Crystal	Space group	System	Method	Remark	Result	observed
TaCoAl<sub>5</sub>	P4/mmm, #123	Ru<sub>Co</sub>, 1-in-4 replacement	PBEsol	-	density of states within about 0.4 eV of the Fermi energy 0.468 states/eV per atom	-
In<sub>3</sub>GaSb<sub>4</sub>	C2, #5	V<sub>In</sub>[0] (site 2 of 2), cell size N<sub>atoms</sub> = 24	PBEsol	-	density of states within about 0.4 eV of the Fermi energy 0.452 states/eV per atom	-
monoclinic Y₄AlCl₅	C2/m	-	PET-MAD-S 1.6 (machine-learned potential)	-	bulk elastic modulus 27 GPa	-
Ba<sub>2</sub>Ag<sub>4</sub>Sn<sub>3</sub>Ge	P-4m2, #115	-	r2SCAN	-	density of states within about 0.4 eV of the Fermi energy 0.457 states/eV per atom	-
InGa<sub>5</sub>Se<sub>5</sub>S	Cm, #8	-	PET-MAD-S 1.6+D3(BJ) (machine-learned potential)	-	average volume per atom 24.7 Å^3/atom	-
Mg<sub>5</sub>HfAu<sub>6</sub>	C2/m, #12	(100) facet, 7.0 Å thin film	MACE-MPA-0 (machine-learned potential)	-	E<sub>surf</sub> 0.70 J m⁻²	-
Hf<sub>2</sub>Au<sub>3</sub>	-	(110)-oriented slab, around 7 angstroms thick, outermost gold swapped out for mercury	LDA	-	density of states within about 0.2 eV of the Fermi energy 1.148 states/eV per atom	-
monoclinic AgCNS	-	-	vdW-DF2	-	computed maximum gap around the Fermi energy 2.326 eV; computed ε(lowest unoccupied) − ε(highest occupied) 2.326 eV	AgCNS (C2/c): band gap = 3.4 eV (powder, nanostructure, diffuse reflectance)
Al2S2ClBr	Cm	neutral Br vacancy, 36-atom cell, from the pure elements	r2SCAN+D3(BJ)	-	E<sub>f</sub> 3.40 eV	-
Sr<sub>5</sub>Ga<sub>9</sub>	C2/m, #12	V<sub>Ga</sub>[0] (3-fold site), cell size N<sub>atoms</sub> = 42	r2SCAN	-	density of states within about 0.4 eV of the Fermi energy 0.394 states/eV per atom	-
La<sub>3</sub>SnSb<sub>2</sub>	Immm, #71	O<sub>i</sub>[0], cell size N<sub>atoms</sub> = 30	SOGGA	-	density of states within about 0.4 eV of the Fermi energy 0.588 states/eV per atom	-
IrAg<sub>2</sub>CuAl<sub>4</sub>	P3m1, #156	Ag<sub>Al</sub>[0] (next to 3 Ir), relative to the pure elements, supercell of 32 atoms	HSE06	doubtful: it includes the strain energy of another functional's geometry	E<sub>f</sub> 2.15 eV	-
Ti<sub>10</sub>Ga<sub>6</sub>N	P-31m, #162	Bi<sub>Ti</sub> (site 2 of 3), 1-in-20 replacement	r2SCAN+D3(BJ)-ATM	-	density of states within about 0.4 eV of the Fermi energy 0.765 states/eV per atom	-
Mg<sub>6</sub>Ir<sub>2</sub>Ag	P-3m1, #164	Al<sub>Mg</sub> (next to 4 Ir and 10 Mg), 1-in-24 replacement	OFR2	-	density of states within about 0.4 eV of the Fermi energy 0.402 states/eV per atom	-
Hf<sub>4</sub>Ni<sub>4</sub>Al<sub>2</sub>SbAs	I-4, #82	-	TASK	doubtful	average electron effective mass 0.58 m_e	-
Ba<sub>5</sub>SnS<sub>6</sub>	C2/m, #12	(010) facet, 19.9 Å thin film	PBEsol	-	electron affinity χ 1.54 eV	-
Ba<sub>2</sub>Zn<sub>2</sub>Se<sub>3</sub>S	Pm, #6	-	HSE06	-	formation energy from the elements -1.49 eV per atom	-
TaWS<sub>4</sub>	R3m, #160	-	r2SCAN+D3(BJ)	-	lattice parameter a 3.246 Å; lattice constant c 36.59 Å	-
Ca2MgRh3	P63/mmc	(10-10) surface, 4.7 Å film	HSE06	-	computed band gap E<sub>g</sub> 0.00 eV	-
LaRu<sub>2</sub>GeN	Cmcm, #63	V<sub>La</sub>[0], relative to the pure elements, supercell of 30 atoms	PET-OMAD-S (machine-learned potential)	-	E<sub>f</sub> 3.85 eV	-
Hf<sub>2</sub>ZrTaS<sub>8</sub>	P2/m, #10	La<sub>Hf</sub> (site 1 of 2), 1-in-4 replacement	r2SCAN+D3(BJ)	-	energy of substitution 1.35 eV	-
BeCd4Te5	I-4	-	r2SCAN	-	lattice parameter a 10.04 Å; lattice constant c 6.390 Å	-
Ta<sub>2</sub>WMo<sub>2</sub>	Fmm2, #42	V<sub>Mo</sub>[0] (8-fold site), cell size N<sub>atoms</sub> = 35	BEEF-vdW	-	density of states within about 0.4 eV of the Fermi energy 0.715 states/eV per atom	-
CdSnGeO<sub>4</sub>	Pmc2<sub>1</sub>, #26	Bi<sub>Ge</sub>, 1-in-4 replacement	r2SCAN	doubtful: it includes the strain energy of another functional's geometry	energy of substitution 0.56 eV	-